Simulation summary

GGA-PBE run on Zr4Co7Ge6 (No. 229) finished: cell length a = 7.882 Å, volumetric mass density = 8.228 g/cm3, average nearest-neighbor distance = 2.521 Å, minimum first-shell distance around Ge = 2.433 Å, maximum distance from Ge to its first-shell neighbors = 2.856 Å
WC run on chromium oxybromide, sheet finished: maximum atom-resolved spin moment = 2.707 μB
DFT-LDA run on Tl2Au2SnS4 (Ibam) finished: electron effective mass m* = 0.38 mₑ
r2SCAN meta-GGA run on C14 YOs2 (P63/mmc) finished: cell length a = 5.267 Å, cell parameter along the c axis = 8.931 Å, volumetric mass density = 14.53 g/cm3, average nearest-neighbor distance = 2.768 Å, minimum first-shell distance around Os = 2.563 Å, maximum distance from Os to its first-shell neighbors = 2.724 Å [observed: a = 5.307, c = 8.79 Å (hexagonal Laves C14, MgZn2-type, 300 K, powder XRD)]
r2SCAN meta-GGA run on Sc2Ru3Cu3C2 (No. 99) finished: N(E) within ~0.2 eV of EF = 0.376 states/eV per atom
GGA-PBEsol run on Hf3Ag (No. 221) (remark: doubtful) finished: average electron speed at the Fermi level = 2.424 10⁵ m/s
GGA-PBE run on Sc2Te3, sheet, +2% uniaxial strain along a shortest lattice vector finished: CBM depth below vacuum = 4.7 eV
r2SCAN0 run on rosiaite-type lead metaantimonate, (11-20) plane strained biaxially by +1.5% finished: calculated lowest direct band-gap energy E_dir = 4.719 eV